DFT results

Formula; Space group; Method; Result; experimental value
AlCuH₄; Cmmm; PBE+D4+U; D(E) averaged from about 0.2 eV below to about 0.2 eV above EF 0.011 states/eV per atom; -
beta′-AgZn; -; DFT (PBEsol); atomic volume 15.1 A^3/atom; volume = 15.72 Å³/atom (diffraction)